{"compound": "stannite CuZn₂GaSe₄", "method": "r2SCAN+rVV10", "formation enthalpy [eV per atom]": -0.69}
{"compound": "Hf₇ZrSn₈F₄₈", "space_group": "Fm-3m, no. 225", "method": "r2SCAN0", "formation enthalpy [eV per atom]": -3.45}
{"compound": "(10-11) Ta₆CN₂ surface", "space_group": "P-31m, no. 162", "method": "r2SCAN", "surface formation energy [J m⁻²]": 3.01}
{"compound": "(301) Ti₄NbIn₃ surface", "space_group": "P4/mmm, no. 123", "method": "r2SCAN", "workfunction [eV]": 4.26}
{"compound": "(010) Cu₂₁Ag₁₉ surface", "space_group": "P1, no. 1", "method": "RPBE", "surface formation energy [J m⁻²]": 0.78}
{"compound": "(111) half-Heusler hafnium nickel tin surface", "space_group": "F-43m, no. 216", "system": "no spin", "method": "r2SCAN", "surface formation energy [J m⁻²]": 1.96}
{"compound": "zircon-type ScPO4", "space_group": "I41/amd", "method": "r2SCAN", "theoretical density [g/cm³]": 3.69, "ΔE vs. competing phases [meV/atom]": -151, "cohesive energy [eV per atom]": 6.29, "experimental value": "density 3.71 g/cm³ (pretulite, calculated from X-ray cell)"}
{"compound": "L12 FeNi3", "space_group": "Pm-3m", "method": "r2SCAN", "maximum magnetic moment on an individual atom [μB]": 3.19, "magnetization [T]": 1.43, "unsigned degree of spin polarisation at EF [%]": 57, "energetic preference for ferromagnetism over the lowest-lying alternative ordering [meV per magnetic atom]": 112, "experimental value": "ordered moment 2.75 μB (for Fe, neutron diffraction), saturation magnetisation 1.265 T (300 K)"}